Calculated properties

PBEsol predicts that the (100) surface of BPS4 in I-4 (10.6 Å film) has an electron affinity of 3.34 eV. PBE gives half-Heusler BiCoZr an enthalpy of formation of -0.46 eV per atom. HSE06 gives a neutral W vacancy in Na2WO4 in Fd-3m (56-atom cell) a theoretical maximum bandgap in the neighbourhood of the Fermi energy of 3.352 eV, a theoretical energy gap between occupied and unoccupied states of 3.352 eV, a total spin moment per cell of 6 Bohr magnetons and a maximum site-projected spin moment of 1.282 Bohr magnetons. PBEsol gives AgCu7O4 in P2/m a theoretical maximum bandgap in the neighbourhood of the Fermi energy of 0.540 eV and a theoretical energy gap between occupied and unoccupied states of 0.540 eV. PBE+D3(BJ) predicts that a sheet of ε-InSe in P-6m2 (1 layer) has a CBM effective mass of 0.18 m0. PET-OMat-S (machine-learned potential) predicts that AsCoCuGa in No. 31 has a lowest zone-centre optic mode frequency (negative when imaginary) of 88.78 cm-1. PET-OMat-S+D3(BJ) (machine-learned potential) predicts that Br11Cs4HfIZr in No. 8 has a K_0 of 11 GPa. PBEsol gives a neutral missing Li atom (4-fold site) in α-H2LiN (calculated in a cell of 32 atoms) a total spin moment per cell of 1 Bohr magnetons and a maximum site-projected spin moment of 0.057 Bohr magnetons. PBEsol predicts that B3Fe2Ni2 in No. 15 has a spin polarisation in the vicinity of the Fermi level of -31.92 % and a maximum site-projected spin moment of 1.291 Bohr magnetons. r2SCAN gives a neutral missing Se atom in a sheet of SSeSn (36-atom supercell, elemental reference states) (remark: doubtful: it includes the strain energy of another functional's geometry) an E_f of 2.17 eV. PBE predicts that GeMg2O6Si in No. 8 has a harmonic mean of the directional hole effective masses of 3.024 m0 and a mixing energy relative to MgGeO3 and MgSiO3 in the C2/m structure of 13.46 meV/atom. PBEsol gives B substituting for Si (site 1 of 4) in SiO2 in P1 (1 in 8) a total spin moment per cell of 1 Bohr magnetons and a maximum site-projected spin moment of 0.301 Bohr magnetons. PBE+D3(BJ) predicts that a (10-10) slab of ordered Mg0.5Zn0.5Se in No. 186 (film 3.6 angstroms in thickness) has an electron affinity of 3.25 eV. PBE+rVV10L predicts that a (11-20) slab of wurtzite AlP (film 15.5 angstroms in thickness) (remark: doubtful: it includes the strain energy of another functional's geometry) has a surface energy of 0.96 J/m2. PBE predicts that a Sc-on-Y substitution in M-O4TaY in No. 15 (site fraction 1/4) has a theoretical maximum bandgap in the neighbourhood of the Fermi energy of 3.876 eV and a theoretical energy gap between occupied and unoccupied states of 3.876 eV. When undoped O4TaY (C2/c) is measured, the band gap is 5.0 eV (transmittance). PBEsol predicts that HfZrN2 in P-6m2 has a cell parameter a of 3.141 angstrom, a unit-cell parameter c of 5.415 angstrom, a volumetric mass density of 10.69 g cm⁻³, a mean nearest-neighbour distance of 2.257 angstrom and a mean N–neighbor distance (6 nearest neighbors) of 2.263 angstrom. LDA predicts that a (100) slab of AgCuS in No. 63 (film 5.8 angstroms in thickness) has an E_vac − E_VBM of 5.70 eV. PBE+D3(BJ) predicts that Bi5SbSeTe8 in No. 8 has an enthalpy of formation of -0.23 eV per atom. PW91 gives C3Ge5 in No. 215 a K_0 of 105 GPa. PBEsol predicts that a neutral C interstitial in NbS in P-3m1 (36-atom cell) has an electronic density of states near the Fermi level (within about 0.4 eV) of 0.562 states/eV per atom. PBE predicts that a neutral O vacancy (2-fold site) in HfSnSiGeO8 in I-4m2 (24-atom cell) has a theoretical maximum bandgap in the neighbourhood of the Fermi energy of 1.159 eV and a theoretical energy gap between occupied and unoccupied states of 0.537 eV. PBE predicts that a N-on-O substitution in BaMgO6SrTe in No. 216 (x_N = 16.7%) has a total spin moment per cell of 1 Bohr magnetons and a maximum site-projected spin moment of 0.278 Bohr magnetons. LDA predicts that ordered In0.75Ga0.25Sb in No. 215 has a mixing energy relative to InSb and GaSb in the F-43m structure of 10.35 meV/atom. optB88-vdW gives PTe2Ti2 in No. 166 a volume of 22.8 Å^3/atom. PBEsol gives CrB-type BNb in No. 63 a theoretical band-gap energy of 0.00 eV. Experiment gives it a band gap of 0 eV (a metal, no gap). LDA (VWN) gives Heusler Co2FeSi a maximum site-projected spin moment of 2.667 Bohr magnetons. When Co2FeSi (Fm-3m) is measured, the ordered moment is 2.6 μB (L2_1 full Heusler, for Fe, 300 K, XMCD at L2). PBE predicts that a neutral missing N atom (site 1 of 6) in Al4GaInN6 in No. 156 (calculated in a cell of 36 atoms) (remark: doubtful) has a total spin moment per cell of 0.986 Bohr magnetons. LDA gives an ultrathin sheet of Sb2Se2Te in No. 160 (layer count 1) (remark: doubtful) an E_vac − E_VBM of 5.17 eV. WC gives a Cu-on-Cd substitution in CdS3Zn2 in No. 156 (site fraction 1/4) (remark: doubtful: the moment doesn't fit the electron count, so bands are partly filled on this k-mesh) a theoretical maximum bandgap in the neighbourhood of the Fermi energy of 1.478 eV and a theoretical energy gap between occupied and unoccupied states of 0.000 eV. PBE+D4 gives the (10-10) surface of 6H-ZnS in P63mc (4.4 Å film) (remark: doubtful: it includes the strain energy of another functional's geometry) a surface energy of 1.01 J/m2. r2SCAN predicts that a (100) slab of Ru2Si in No. 62 (film 5.2 angstroms in thickness) has a mean nearest-neighbour distance of 2.429 angstrom, a slab thickness between the outermost nuclei of 4.271 angstrom and a minimum nearest-neighbour distance of 2.358 angstrom. PW91 predicts that a (311) slab of Nb in No. 229 (film 5.0 angstroms in thickness) has a WF of 3.66 eV. As measured, the (311) surface of Nb (Im-3m) has a work function of 4.29 eV ((311) face).